First-principles data

At the DFT (PBE) level, a (11-20) slab of scandium zinc aluminum oxide (ScZnAlO4) (#160) (6.4-Å-thick slab) (remark: doubtful: it includes the strain energy of another functional's geometry) shows a surface energy γ of 1.24 J/m2.
At the PBE+U level, SrMgHfTiO6 (#25) (remark: doubtful: it includes the strain energy of another functional's geometry) shows a mixing enthalpy with respect to P4mm Sr2HfTiO6 and P4mm Mg2HfTiO6 of -0.309 meV per atom.
At the SevenNet-0 (machine-learned potential) level, a (11-20) slab of palladium nickel silicide (PdNiSi4) (#166) (7.9-Å-thick slab) shows a surface energy γ of 0.70 J/m2.
At the DFT (PBEsol) level, a Na2HCl(11-20) slab (#166) (7.4-Å-thick slab) shows a surface energy γ of 0.32 J/m2.
At the TPSS level, a (100) slab of zirconium oxide (ZrO2) (#137) (8.9-Å-thick slab) shows an ionization potential (IP) of 5.05 eV.
According to DFT (PBE), a neutral missing Sb atom (v_{Sb}) in lanthanum bismuth antimonide (La4BiSb) (#107) (30-atom host supercell, chemical potentials taken from the elemental phases) has a formation enthalpy of 4.15 eV.
According to DFT (PBE), a N dopant on an O site (N_{O}) (site 3 of 4) in magnesium zinc tungsten oxide (MgZnW2O8) (#3) (substituted fraction x = 1/16) has a cell spin magnetic moment of 0.999 μB and a largest atomic spin magnetic moment of 0.460 μB.
According to DFT (PBE), zirconium titanium silicide (ZrTiSi2) (#31) has a formation energy per atom of -0.84 eV/atom.
At the rVV10 level, a Ta dopant on a W site (Ta_{W}) (site 1 of 3) in W3MoSe7Te (#8) (substituted fraction x = 1/6) shows a unit-cell parameter a of 27.24 Å, a unit-cell parameter b of 3.405 Å, a lattice parameter c of 5.884 Å, an average nearest-neighbor distance at the 6-coordinate dopant site of 2.657 Å and a change in average atomic volume of 0.671 %.
According to PW91, CsCl-type AlRh (remark: doubtful) has a DOS within ~0.4 eV of EF of 0.308 states/eV per atom.
According to DFT (PBEsol), a (010) slab of strontium phosphide (Sr3P4) (#43) (12.9-Å-thick slab) has an ionization potential (IP) of 3.32 eV.
At the DFT (PBE) level, the (001) surface of FeSb2 (Pnnm) (4.7 Å film) (remark: doubtful: it includes the strain energy of another functional's geometry) shows a surface energy γ of 1.18 J/m2.
At the PBE+D3(BJ) level, a 2D form of arsenic(III) selenide (As2Se3) (#12) (N = 2 layers) shows a harmonic mean of the directional hole effective masses of 0.272 m_e.
According to DFT (PBE), a 2D form of Hf2Sn2TeS3Se4 has an ionization potential (IP) of 5.86 eV.
According to DFT (PBEsol), Au2In3Sn intermetallic (#160) has a cell volume per atom of 23.7 Å³ per atom.
At the DFT (PBEsol) level, wurtzite aluminium phosphide (#186) shows a formation energy per atom of -0.57 eV/atom. Experimentally, AlP (F-43m) has a formation enthalpy of -166.5 kJ/mol (single crystal, 298 K).
At the DFT (r2SCAN) level, Na4Li2MnCl8 (I4/mmm) shows a cell spin magnetic moment of 10 μB and a largest atomic spin magnetic moment of 4.464 μB.
According to DFT (PBEsol), a Ti2Pt2GeSi(11-20) slab (#160) (6.2-Å-thick slab) has a surface energy γ of 2.23 J/m2.
According to SevenNet-l3i5 (machine-learned potential), a WC-type tantalum mononitride(11-20) slab (7.3-Å-thick slab) has a surface energy γ of 2.57 J/m2.
At the DFT (PBEsol) level, a bcc metallic lithium(110) slab (7.3-Å-thick slab) shows a surface energy γ of 0.51 J/m2.
According to DFT (PBE), a (100) slab of cobalt nickel silicide (CoNi2Si6) (#139) (3.8-Å-thick slab) has a mean NN distance of 2.278 Å, a separation of the film's two opposite outermost atomic planes of 2.825 Å and a minimum interatomic distance of 2.218 Å.
At the DFT (PBE) level, a (100) slab of hafnium disilicide (HfSi2) (#70) (5.1-Å-thick slab) shows a mean NN distance of 2.523 Å, a separation of the film's two opposite outermost atomic planes of 3.642 Å and a minimum interatomic distance of 2.462 Å.
At the DFT (PBE) level, a P dopant on a Se site (P_{Se}) (site 3 of 3) in a sheet of Sb4Se3Te3 (substituted fraction x = 1/6) (remark: doubtful) shows a calculated maximum gap around the Fermi energy of 0.666 eV.
According to DFT (PBE), the (111) surface of fluorite-type CoSi2 (Fm-3m) (15.3 Å film) (remark: doubtful: it includes the strain energy of another functional's geometry) has a surface energy γ of 1.48 J/m2.
According to DFT (PBEsol), hafnium titanium vanadium oxide (Hf2TiVO8) (#2) has a largest atomic spin magnetic moment of 0.742 μB and a mixing enthalpy with respect to C2/m Ti3VO8 and C2/m Hf3VO8 of 4.923 meV per atom.
According to DFT (PBEsol), Pb2FeTaO6 (Fm-3m) (remark: not the ground state) has a cell volume per atom of 12.7 Å³ per atom.
According to SevenNet-0 (machine-learned potential), the (001) surface of MgHf2O5 (Cmcm) (10.5 Å film) has a surface energy γ of 1.54 J/m2.
According to hybrid DFT (HSE06), a (101) slab of platinum monosulfide (PtS) (#131) (12.1-Å-thick slab) has a calculated band gap of 1.40 eV. As measured, PtS (tetragonal, B17, P42/mmc) has a band gap of 0.64 eV (polycrystal, thermal gap, p-type).
At the DFT (PBEsol) level, the (100) surface of Sc2AlN3 (C2/m) (9.2 Å film) shows an ionization potential (IP) of 4.09 eV.
According to DFT (PBE), magnesium zinc oxide (MgZn2O3) (#156) has a calculated maximum gap around the Fermi energy of 1.248 eV and a calculated highest occupied to lowest unoccupied eigenvalue gap of 1.248 eV. As measured, MgZn2O3 (alloy, P63mc) has a band gap of 3.99 eV (film, optical transmission).
At the DFT (PBEsol) level, a (100) slab of barium platinum silicide (BaPtSi3) (#107) (4.4-Å-thick slab) shows a surface energy γ of 0.99 J/m2.
According to MACE-MPA-0 (machine-learned potential), a neutral O interstitial in Pb4SnS4Te (Cm) (30-atom cell, from the pure elements) has a formation enthalpy of -1.20 eV.